Calculated properties

Ba₂RuTaO₆ (space group Fm3̄m, no. 225)
functional: LDA
remark: doubtful
degree of spin polarisation around E_F: -23.06 %
maximum atom-resolved spin moment: 0.393 μ_B

Zr₃V₃C₄ (space group P3m1, no. 156), in the unit cell of Zr₃Ti₃C₄
functional: GGA-PBEsol
degree of spin polarisation around E_F: 28.56 %
maximum atom-resolved spin moment: 0.883 μ_B

TiSi2C2Sn (space group P3m1)
functional: GGA-PBE
remark: doubtful
degree of spin polarisation around E_F: 36.48 %

Cr₃NbN₄ (space group P4/mmm, no. 123), in the unit cell of Ti₃NbN₄
functional: GGA-PBE
degree of spin polarisation around E_F: 20.41 %

cubic perovskite SrRuO₃
functional: GGA-PBE
degree of spin polarisation around E_F: 1.95 %
maximum atom-resolved spin moment: 0.825 μ_B
lab value: SrRuO3 (Pnma): ordered moment 1.4 μB (for Ru, neutron powder diffraction)

HfNb₂TiO₈ (space group Cmm2, no. 35), +4.5% (010) biaxial strain, out-of-plane dimension fixed
functional: LAK
degree of spin polarisation around E_F: 92.77 %
maximum atom-resolved spin moment: 0.843 μ_B

La4Ni3O8 (space group I4/mmm), +2% biaxial strain in the (001) plane, other dimensions held
functional: GGA-PBE
degree of spin polarisation around E_F: -45.45 %
maximum atom-resolved spin moment: 0.592 μ_B
elastic strain energy: 11.92 meV atom⁻¹
average of the two in-plane principal stresses (tension taken as positive): 6.756 GPa

TiZrBi₂Br₂, 2D form
functional: MS2
degree of spin polarisation around E_F: 20.16 %
maximum atom-resolved spin moment: 0.427 μ_B